Simulation summary

Calculations on rhombohedral KNbO3 (R3m) (+1% uniaxial strain along [11-20], other dimensions held) with HSE06@PBE yield a theoretical lowest direct bandgap of 5.288 eV. Calculations on CoNi₃Si₈ (Cmmm) (+0.8% uniaxial strain along [010]) with PBEsol yield a V/N of 12.8 Å³ per atom. Calculations on PdPb₂ (I4/mcm) (+1% biaxial strain in the (001) plane) with optB86b-vdW yield a V/N of 23.7 Å³ per atom. Experimentally, unstrained PdPb2 (I4/mcm) has a volume of 22.95 Å³/atom (diffraction). Calculations on MgZnO₂ (R3̄m) (+2.4% biaxial strain in the (0001) plane) with PBE+D3 yield a strain energy of 11.25 meV/atom and a mean in-plane normal stress in the tension-positive convention of 7.331 GPa. With PBEsol, we obtain for LiCo₂O₄ (Imma) a V/N of 9.0 Å³ per atom. With HSE06, we obtain for a freestanding sheet of Bi₃SbTe₆ (+3% biaxial strain in its plane) an E_vac − E_VBM of 5.71 eV. Calculations on Hf₂ZrTiO₈ (Cmm2) (-3% uniaxial strain along [100]) with PET-MAD-S 1.6 (machine-learned potential) yield a V/N of 11.8 Å³ per atom. Calculations on rutile-type SiO₂ with PBEsol (remark: doubtful: it includes the strain energy of another functional's geometry) yield an E − E(Pna21) of 72.97 meV/atom. Calculations on Fe5CuSe6 (R-3) (+0.5% biaxial strain in the (0001) plane) with PBE yield a theoretical electronic band gap of 0.00 eV. Calculations on 3R-MoSe2 (R3m) (+1.5% biaxial strain in the (0001) plane, other dimensions held) with rev-vdW-DF2 (remark: without LO-TO splitting) yield an ω_max(Γ) of 333 cm⁻¹. Experimentally, MoSe2 (bilayer, P63/mmc) has a highest zone-centre phonon of 354 cm⁻¹ (few layers, 2 layers, 4 K, near-resonant Raman). With PBE, we obtain for ScSi₂TaO₈ (I4̄m2) (-1% uniaxial strain along [001]) an a-axis lattice constant of 6.576 Å, a unit-cell parameter c of 5.912 Å, a density ρ of 5.327 g/cc, an average nearest-neighbour interatomic distance of 1.718 Å, a minimum distance from Si to its nearest neighbors of 1.642 Å and a maximum first-shell bond length around silicon of 1.644 Å. Calculations on ReSSe (R3m) with LDA yield a D(E) averaged from about 0.2 eV below to about 0.2 eV above EF of 0.682 states/eV per atom and a mean Fermi velocity ⟨vF⟩ of 3.564 10⁵ m/s. Calculations on VSeS (P-6m2) with optB86b-vdW yield a net spin moment of 0.27 Bohr magnetons per atom. With LDA, we obtain for GaAlO₃ (R3̄) (R-3 order with 25% unlike pairs) (remark: doubtful: it includes the strain energy of another functional's geometry) an energy relative to the R3c ordering of -0.474 meV/atom. Calculations on InN (-1.5% biaxial strain in the (0001) plane) with PET-OMat-S+D3(BJ) (machine-learned potential) (remark: without LO-TO splitting) yield an ω_max(Γ) of 566 cm⁻¹. Measurements on InN (F-43m) find a highest zone-centre phonon of 457 cm⁻¹ (film, Raman scattering). With revPBE, we obtain for Sr₃Ti₂SnO₉ (P3̄m1) (remark: doubtful: it includes the strain energy of another functional's geometry) a heat of formation of -2.63 eV atom⁻¹.